{"formula": "cubic Ru-Pt compound Ru3Pt", "sg": "Pm-3m", "xc": "PET-OMAD-S (machine-learned potential)", "shear modulus (Hill average) [GPa]": 201.5, "Young's modulus (Hill average) [GPa]": 496.7, "highest zone-centre vibration of the computed cell [cm⁻¹]": 182.5, "energy of mixing from Pt and Ru in the Fm-3m structure [meV/atom]": -0.101, "Poisson's ratio (Hill average)": 0.232, "longitudinal speed of sound in a polycrystal [km/s]": 6.189}
{"formula": "monoclinic Pt4SiGe3", "sg": "Cm", "xc": "TASK", "density of states within about 0.2 eV of the Fermi level [states/eV per atom]": 0.302}
{"formula": "tetragonal YLuTaAsO8", "sg": "I-4m2", "xc": "TASK", "theoretical smallest direct gap [eV]": 5.965}
{"formula": "hexagonal Ta-Au compound TaAu3", "sg": "P63/mmc", "case": "in the unit cell of TaRh3", "xc": "DFT-PBEsol", "remark": "doubtful: the average over energy may be far from the value at the Fermi level itself, and can even change the other way", "density of states within about 0.2 eV of the Fermi level [states/eV per atom]": 0.673}
{"formula": "orthorhombic potassium gold selenide KAuSe", "sg": "Cmcm", "xc": "DFT-r2SCAN", "lowest optical phonon at the zone centre (negative if imaginary) [cm⁻¹]": 19.89}
{"formula": "orthorhombic ZnGeO3", "sg": "Amm2", "case": "+1.6% axial strain in the [010] direction", "xc": "DFT-PBEsol", "volume [Å³ per atom]": 14.3}
{"formula": "trigonal BaSrAl2Ga2O8", "sg": "P-3", "case": "(0001)-plane biaxial strain: +1%", "xc": "r2SCAN+SOC", "theoretical band gap [eV]": 4.24}
{"formula": "monoclinic magnesium cadmium zinc telluride Mg2CdZnTe4", "sg": "Cm", "case": "-0.75% axial strain in the [010] direction", "xc": "DFT-r2SCAN", "energy relative to the unstrained cell [meV/atom]": 0.249, "uniaxial stress, positive in tension [GPa]": -0.328}
{"formula": "orthorhombic strontium europium platinum germanide SrEuPt2Ge6", "sg": "Amm2", "xc": "DFT-HSE06", "energy of formation [eV per atom]": -0.68}
{"formula": "Na2YKI5Br", "sg": "P1", "xc": "PET-OMat-S (machine-learned potential)", "bulk modulus [GPa]": 8}
{"formula": "trigonal gallium aluminum nitride GaAl2N3", "sg": "P3m1", "case": "at 3 GPa", "measured": "GaAl2N3 (alloy, P63mc): band gap 4.87 eV (film, optical transmittance and reflectance)", "xc": "DFT-HSE06", "theoretical smallest direct gap [eV]": 4.458}
{"formula": "tetragonal cesium lithium manganese telluride CsLiMnTe2", "sg": "I-4m2", "case": "(001)-plane biaxial strain: +0.8%", "xc": "DFT-HSE06", "remark": "not the ground state", "lowest optical phonon at the zone centre (negative if imaginary) [cm⁻¹]": 43.76}
{"formula": "NaCl-type LaSe", "measured": "Debye temperature 231 K (NaCl type, calorimetric, from specific heat at helium temperatures)", "xc": "DFT-PBEsol", "Poisson's ratio (Hill average)": 0.303, "longitudinal speed of sound in a polycrystal [km/s]": 4.345, "transverse speed of sound in a polycrystal [km/s]": 2.308, "elastic Debye temperature [K]": 255.1}
{"formula": "monoclinic strontium hafnium sulfide Sr2Hf3S8", "sg": "C2/m", "xc": "DFT-PBEsol", "lowest optical phonon at the zone centre (negative if imaginary) [cm⁻¹]": 58.38, "mean electronic relative permittivity": 6.616, "long-wavelength refractive index (mean over directions)": 2.572}
{"formula": "CuGePS", "sg": "R3m", "xc": "DFT-r2SCAN", "remark": "doubtful: the gap is so narrow that the bands may be crossed or inverted", "theoretical smallest direct gap [eV]": 0.087}
{"formula": "hexagonal magnesium platinum copper germanide Mg4PtCuGe2", "sg": "P-6m2", "xc": "BEEF-vdW", "density of states within about 0.2 eV of the Fermi level [states/eV per atom]": 0.358}
{"formula": "orthorhombic Y-Rh-In compound Y2Rh2In", "sg": "Immm", "xc": "r2SCAN+D3(BJ)", "volume [Å³ per atom]": 20.9}
{"formula": "triclinic MnGa2SO3", "sg": "P1", "xc": "DFT-r2SCAN", "remark": "not the ground state", "net moment [μB per atom]": 0.71}
{"formula": "β-Bi2Ti4O11", "case": "(001)-plane biaxial strain: -2%", "xc": "PET-OMat-S (machine-learned potential)", "lowest optical phonon at the zone centre (negative if imaginary) [cm⁻¹]": 24.21}
{"formula": "tetragonal calcium aluminum oxide Ca3Al2O6", "sg": "I4/mmm", "xc": "DFT-r2SCAN", "theoretical smallest direct gap [eV]": 3.298}
{"formula": "orthorhombic Ta-Ti-Zn compound TaTiZn4", "sg": "Pmmm", "case": "in the unit cell of ZrTiZn4", "xc": "HSE03", "density of states within about 0.2 eV of the Fermi level [states/eV per atom]": 0.431}
{"formula": "orthorhombic MnPSe", "sg": "Pmn21", "xc": "DFT-r2SCAN", "density [g/cm³]": 6.301, "mean distance to the nearest neighbour [Å]": 2.275, "lattice constant a [Å]": 2.955, "lattice constant b [Å]": 5.055, "lattice constant c [Å]": 5.817, "mean distance from the Mn site to its 6 nearest neighbours [Å]": 2.319}
{"formula": "trigonal In3Al3P2Sb4", "sg": "P3m1", "case": "at 6 GPa", "xc": "DFT-r2SCAN", "volume [Å³ per atom]": 26.6}
{"formula": "orthorhombic La2Co4Ge3As", "sg": "Amm2", "xc": "DFT-PBEsol", "net moment [μB per atom]": 0.21}